First-principles data

rhombohedral CaYPS (R3m)
functional: PET-OMAD-S (machine-learned potential)
enthalpy of formation: -1.87 eV atom⁻¹

hexagonal TiIrGe (P63/mmc)
functional: PBEsol
lowest Γ-point phonon frequency excluding acoustic modes (imaginary reported as negative): 87.39 cm⁻¹
basal-plane resistivity due to electron-phonon scattering at 300 K: 35.64 uOhm cm
c-axis electron-phonon resistivity at 300 K: 10.07 uOhm cm
electron-phonon coupling strength λ: 0.552
electron mean free path λ (300 K): 4.797 nm
experiment: TiIrGe (Pnma): electron–phonon coupling constant 0.48 (polycrystal, by McMillan's formula, McMillan formula from Tc and Debye temperature)

NiZnTe (F-43m)
functional: WC
lowest Γ-point phonon frequency excluding acoustic modes (imaginary reported as negative): 138.3 cm⁻¹

W2SiC (Imm2)
functional: AM05
remark: doubtful: it includes the strain energy of another functional's geometry
WC–WSi mixing energy (P-6m2 endmembers as reference): 400.7 meV/atom

tetragonal lanthanum silver oxysulfide (P4/nmm)
functional: PBEsol
bulk modulus: 84 GPa

tetragonal Sc3AlN4 (I4/mmm), ε_biax = +1% in the (001) plane, all other strains zero
functional: vdW-DF-cx
elastic strain energy: 3.062 meV/atom
avg. in-plane stress (+ = tension): 4.846 GPa

rock-salt thallous bromide (Fm-3m)
functional: PET-MAD-S 1.6 (machine-learned potential)
remark: without LO-TO splitting
ω_max(Γ): 59 cm⁻¹
experiment: TlBr (Pm-3m): zone-centre TO phonon 43 cm⁻¹ (infrared reflectivity oscillator fit)

tetragonal Cs2MnCl5Br (I4mm)
functional: PBEsol+DMFT
maximum long-time d-shell magnetic moment in the paramagnetic phase: 3.275 μ_B
largest instantaneous d-electron local moment: 3.483 μ_B

tetragonal KMg4As3 (P4/mmm)
functional: PBEsol
hole effective mass (harmonic mean over directions): 0.600 mₑ
Hill-averaged shear modulus G_H: 9.21 GPa
E_Hill: 24.87 GPa
single-crystal elastic constant C11: 81.46 GPa
single-crystal elastic constant C12: 12.74 GPa

cubic Sr3NF3 (Pm-3m)
functional: r2SCAN
m_e*: 0.43 mₑ

tetragonal Mg3Y2Hf (P4/mmm)
functional: optB88-vdW
remark: doubtful: it includes the strain energy of another functional's geometry
enthalpy of formation: 0.03 eV atom⁻¹

Y4ZnGe3 (P4/mmm)
functional: r2SCAN
density: 5.893 g/cm³
avg. NN distance r_NN: 3.094 Å
cell parameter a: 4.804 Å
lattice constant c: 7.801 Å
⟨d⟩ from the Ge site to its 8 NNs: 3.094 Å

orthorhombic Pt3CdO6 (Cmmm)
functional: r2SCAN
enthalpy of formation: -0.84 eV atom⁻¹

CoSnSb (F-43m)
functional: PET-OMat-S (machine-learned potential)
Hill-averaged shear modulus G_H: 24.58 GPa
E_Hill: 67.41 GPa
single-crystal elastic constant C11: 154.4 GPa
single-crystal elastic constant C12: 53.52 GPa
single-crystal elastic constant C44: 14.50 GPa
Voigt-Reuss-Hill Poisson ratio ν_VRH: 0.371

Co3NiAl8 (Pm-3m)
functional: r2SCAN
near-Fermi-level density of states (DOS, window half-width ≈ 0.4 eV): 0.558 states/eV per atom
largest normal-mode wavenumber at the simulation cell's Brillouin-zone center: 341.0 cm⁻¹
CoAl2–NiAl2 mixing energy (Fm-3m endmembers as reference): -0.006 meV/atom

rhombohedral In5As3Sb2 (R3m)
functional: PET-OMAD-S (machine-learned potential)
single-crystal elastic constant C44: 18.67 GPa
Voigt-Reuss-Hill Poisson ratio ν_VRH: 0.299
empirical Vickers hardness estimate: 3.238 GPa
longitudinal sound velocity v_l (polycrystalline): 3.648 km s⁻¹
polycrystalline transverse sound velocity: 1.951 km s⁻¹
Θ_D (elastic): 207.2 K

ilmenite-type magnesium metastannate (R-3)
functional: r2SCAN
static ε_r: 9.9
experiment: MgSnO3 (phase not stated): static permittivity 33 (ceramic, 293 K, at 1 MHz)

KLiMgSe2 (I-4m2)
functional: TM
m_e*: 0.25 mₑ

cubic Fe2GaV (Fm-3m), -2.25% equibiaxial strain in (001)
functional: HSE06
remark: without LO-TO splitting
ω_max(Γ): 356 cm⁻¹

trigonal Ca2MgSe3 (P-3m1)
functional: PBEsol
static ε_r: 13.5

rhombohedral GeSiC2 (R3m), P = 10 GPa
functional: r2SCAN
volumetric change: -4.747 %

NbCoNiAl (F-43m), at 1.5 GPa
functional: PBEsol+DMFT
maximum long-time d-shell magnetic moment in the paramagnetic phase: 0.466 μ_B
largest instantaneous d-electron local moment: 1.720 μ_B
quasiparticle mass enhancement: 1.554

trigonal Li2BaSrP2 (P-3m1)
functional: r2SCAN
cell parameter a: 4.439 Å
lattice constant c: 8.365 Å
density: 3.499 g/cm³
avg. NN distance r_NN: 2.805 Å

monoclinic Rb4RuO4 (C2/m), [100]–[010] shear strain: +1.12%
functional: vdW-DF-cx
max. atomic spin moment m_s: 1.234 μ_B